First-principles data

* trigonal LiTlMoF₆ in P312, no. 149: PBEsol energy of formation -2.41 eV per atom
* trigonal BaPbSO₆ in P312, no. 149: PET-MAD-S 1.6 (machine-learned potential) shear modulus (Hill average) 38.32 GPa, Young's modulus (Hill average) 101.9 GPa, elastic constant C11 197.7 GPa, elastic constant C12 114.2 GPa, elastic constant C13 55.13 GPa, elastic constant C33 115.8 GPa
* Ir, -1.6% biaxial strain in the (111) plane: PET-OMAD-S (machine-learned potential) volume 13.7 Å³ per atom [lab value: unstrained Ir (Fm-3m): volume 14.15 Å³/atom (diffraction)]
* tetragonal HfMnAu₄ in P4/mmm, no. 123, at 16 GPa: HSE06 density of states within about 0.2 eV of the Fermi level 0.238 states/eV per atom, spin polarisation near the Fermi level 20.48 %, largest spin moment on one atom 4.398 μB
* tetragonal SrPb₂Bi in P4/mmm, no. 123: vdW-DF3-opt1 volume 30.8 Å³ per atom
* rhombohedral InSi₂ in R3̄m, no. 166: MACE-MPA-0 (machine-learned potential) volume 22.1 Å³ per atom
* hexagonal GaS, started as P63/mmc: r2SCAN+D3(BJ) volume 21.5 Å³ per atom [lab value: volume 21.57 Å³/atom (diffraction)]
* orthorhombic TaRuIrCu in Pmmm, no. 47: r2SCAN volume 14.2 Å³ per atom
* monoclinic In₃Ga₃SSe₅ in Cm, no. 8: rVV10 volume 27.7 Å³ per atom
* SnPbSi in P-3m1: MACE-MPA-0 (machine-learned potential) shear modulus (Hill average) 8.74 GPa, Young's modulus (Hill average) 24.47 GPa, elastic constant C11 46.50 GPa, elastic constant C12 30.59 GPa, elastic constant C13 42.46 GPa, elastic constant C33 71.65 GPa
* orthorhombic Y₂InSi in Amm2, no. 38: MS1 theoretical band gap 0.00 eV
* tetragonal SrMg₂H₆ in P4/mmm, no. 123: N12 static permittivity 8.7
* ilmenite-type MgGeO₃ in R3̄, no. 148: ωB97X theoretical band gap 11.11 eV [lab value: MgGeO3 (Pbca): optical gap 5.68 eV (polycrystal, 295 K, diffuse reflectance)]
* tetragonal Sr₃ZnN₂O in P4/mmm, no. 123, on the lattice of Ba3ZnN2O: HSE06 theoretical smallest direct gap 1.386 eV
* tetragonal Al₄AsSe₃ in I4/mmm, no. 139, on the lattice of Al4AsS3: HSE06 density of states within about 0.2 eV of the Fermi level 0.266 states/eV per atom
* cubic MgYPdAu in F4̄3m, no. 216: M06-SX theoretical band gap 0.00 eV
* monoclinic BiSbSTeSe in Cm, no. 8: PET-OMat-S+D3(BJ) (machine-learned potential) (remark: without LO-TO splitting) top optical phonon 234 cm⁻¹
* cubic Al in Im3̄m, no. 229: HSEsol (remark: doubtful: it includes the strain energy of another functional's geometry) energy relative to the fcc structure 109.7 meV/atom
* tetragonal TaPO₅ in P4/nmm, no. 129: PBEsol (remark: without LO-TO splitting) top optical phonon 1159 cm⁻¹
* tetragonal AgCuZnAl in P4mm, no. 99: r2SCAN volume 14.2 Å³ per atom
* ZrNbP2 in R3m: r2SCAN resistivity times mean free path, ρλ (in the basal plane) 14.24 10⁻¹⁶ Ω m², resistivity times mean free path, ρλ (along c) 11.23 10⁻¹⁶ Ω m²
* Mg2SnGeP4 in I-4: r2SCAN static permittivity 10.7
* trigonal SrCa₂O₃ in P3̄m1, no. 164, at 3 GPa: r2SCAN lowest optical phonon at the zone centre (negative if imaginary) 126.1 cm⁻¹, mean electronic relative permittivity 3.551, long-wavelength refractive index (mean over directions) 1.885, birefringence (extraordinary less ordinary index) 0.001
* orthorhombic ScAl₃N₄ in Amm2, no. 38, at 20 GPa: HSE06 theoretical band gap 4.08 eV
* CaAgRhH6 in F-43m, -0.75% uniaxial strain along [001]: DD-r2SCANH theoretical smallest direct gap 5.168 eV
* CaAgTeI in R-3m: r2SCAN+D3(BJ) lowest optical phonon at the zone centre (negative if imaginary) 22.88 cm⁻¹
* monoclinic La₂Al₂Se₃S in Pm, no. 6: HISS bulk modulus 56 GPa
* tetragonal W₂Nb₂Si₇Ge in I4mm, no. 107: PET-MAD-S 1.6 (machine-learned potential) volume 14.1 Å³ per atom
* rhombohedral Ir₄Bi₄Se₃S in R3, no. 146: PET-MAD-S 1.6 (machine-learned potential) volume 21.0 Å³ per atom
* cubic RhCuAl₆ in Fm3̄m, no. 225: PET-OMAD-S (machine-learned potential) volume 14.4 Å³ per atom
* tetragonal BaAg₂Br₈ in I422, no. 97: optB88-vdW elastic constant C11 28.34 GPa, elastic constant C12 20.00 GPa, elastic constant C13 17.96 GPa, elastic constant C33 25.58 GPa, elastic constant C44 0.15 GPa
* rhombohedral CdPbS₂ in R3m, no. 160, on the lattice of CdHgS2: AM05+U theoretical smallest direct gap 1.273 eV